Calculated properties

- La<sub>8</sub>FeRh<sub>2</sub> in C2/m, monoclinic: r2SCAN cell volume per atom 33 Å3/atom
- Cs<sub>2</sub>AuZnO in P2<sub>1</sub>/m, monoclinic: r²SCAN+rVV10 cell volume per atom 28 Å3/atom
- antiperovskite Co<sub>3</sub>InN: r2SCAN cell volume per atom 11 Å3/atom
- Ra<sub>2</sub>InNbO<sub>6</sub> in Fm-3m, cubic: r2SCAN cell volume per atom 15 Å3/atom
- Ca<sub>3</sub>EuPt<sub>2</sub>Si<sub>6</sub> in P6/mmm, hexagonal: r2SCAN cell volume per atom 21 Å3/atom
- NaTlMn<sub>2</sub>I<sub>8</sub> in P-3, trigonal: r²SCAN+U+rVV10 cell volume per atom 39 Å3/atom
- Ag<sub>3</sub>PdF<sub>7</sub> in Cm, monoclinic: r2SCAN cell volume per atom 14 Å3/atom
- PO<sub>2</sub> in P2<sub>1</sub>/m, monoclinic: r²SCAN+rVV10 cell volume per atom 12 Å3/atom
- NaPd<sub>6</sub>Si<sub>4</sub> in P-6m2, hexagonal: r2SCAN cell volume per atom 15 Å3/atom
- Ca4HfNb3N8 in R-3m: r2SCAN cell volume per atom 12 Å3/atom
- Mn<sub>2</sub>NbV<sub>3</sub>(PO<sub>4</sub>)<sub>6</sub> in P1, triclinic: r²SCAN+U cell volume per atom 13 Å3/atom
- La6As5P in C2/m: r²SCAN+rVV10 cell volume per atom 29 Å3/atom
- MgBi2 in Cmcm: r²SCAN+rVV10 cell volume per atom 28 Å3/atom
- FePd<sub>6</sub>Cu in P4/mmm, tetragonal: r2SCAN cell volume per atom 14 Å3/atom
- MgHgS<sub>2</sub> in P3m1, trigonal: r2SCAN cell volume per atom 22 Å3/atom
- MnFeSi<sub>2</sub> in P4/mmm, tetragonal: r2SCAN cell volume per atom 10 Å3/atom
- HfZrAl<sub>4</sub> in F-43m, cubic: r2SCAN cell volume per atom 17 Å3/atom
- Mg<sub>4</sub>NiSn in Immm, orthorhombic: r2SCAN cell volume per atom 20 Å3/atom
- Au(BF<sub>4</sub>)F in P4/n, tetragonal: r2SCAN cell volume per atom 13 Å3/atom
- Sc<sub>8</sub>SnSb<sub>5</sub> in I-4, tetragonal: r2SCAN cell volume per atom 24 Å3/atom
- Cs<sub>2</sub>TlI<sub>5</sub> in I4mm, tetragonal: r²SCAN+rVV10 cell volume per atom 50 Å3/atom
- Ta<sub>2</sub>NbMo<sub>2</sub> in C2/m, monoclinic: r2SCAN cell volume per atom 17 Å3/atom
- La<sub>6</sub>As<sub>3</sub>P<sub>2</sub>S in C2/m, monoclinic: r²SCAN+rVV10 cell volume per atom 28 Å3/atom
- SrSO<sub>4</sub> in Cmcm, orthorhombic: r2SCAN cell volume per atom 15 Å3/atom; vs measured: SrSO4 (Pnma): volume = 12.78 Å³/atom (diffraction)
- BaIrSn<sub>3</sub> in I4mm, tetragonal: r2SCAN cell volume per atom 27 Å3/atom
- C<sub>6</sub>H<sub>4</sub>N<sub>2</sub>O<sub>10</sub>Zn in C2/c, monoclinic: r²SCAN+rVV10 cell volume per atom 10 Å3/atom
- CeRh<sub>2</sub>Si<sub>2</sub> in I4/mmm, tetragonal: r2SCAN cell volume per atom 17 Å3/atom
- KTl2Sb in Cmcm: r²SCAN+rVV10 cell volume per atom 34 Å3/atom
- Sr2AgSb in Fm-3m: r²SCAN+rVV10 cell volume per atom 31 Å3/atom
- EuScSi<sub>2</sub>O<sub>7</sub> in C2, monoclinic: r2SCAN cell volume per atom 12 Å3/atom
- KNi<sub>3</sub>(PO<sub>4</sub>)(P<sub>2</sub>O<sub>7</sub>) in P2<sub>1</sub>/c, monoclinic: r²SCAN+U cell volume per atom 11 Å3/atom; vs measured: volume = 11.23 Å³/atom (296 K, diffraction)
- TaCrB in Pnma, orthorhombic: r2SCAN cell volume per atom 11 Å3/atom